crystal  symmetry  expt.  theory  remark  result
TlFeO2  R-3m  -  r2SCAN meta-GGA  -  density 9.06 g/cm³; cohesive energy 4.25 eV/atom; total density of states (TDOS) at EF 0.024 per eV per atom
K3CeF6  Fm-3m  -  r2SCAN+U  the magnetic order is undecided  site magnetic moment (max.) 0.93 μB; μ0M 0.05 T; FM stabilisation energy against the most favourable competing order 0.0 meV per magnetic atom
AcAu2  I4/mmm  -  r2SCAN meta-GGA  -  mean atomic volume 26.2 A^3/atom
MgZnOS  P63mc  -  r2SCANh  -  net magnetic moment μ 0.00 μ_B/atom
NaMn2AsS  Amm2  -  r2SCAN meta-GGA  -  mean atomic volume 21.3 A^3/atom
Na2RaSiO4  P21  -  r2SCAN meta-GGA  -  mean atomic volume 15.2 A^3/atom
BaFe4Ge4  P4/mmm  -  r2SCAN meta-GGA  -  site magnetic moment (max.) 2.66 μB; μ0M 0.00 T; magnitude of the spin polarization at the Fermi level 0.0 %; FM stabilisation energy against the most favourable competing order -42 meV per magnetic atom
NaMnVO4  Cc  NaMnVO4 (Pnma): volume = 12.49 Å³/atom (293 K, diffraction)  PBE+U  -  mean atomic volume 13.4 A^3/atom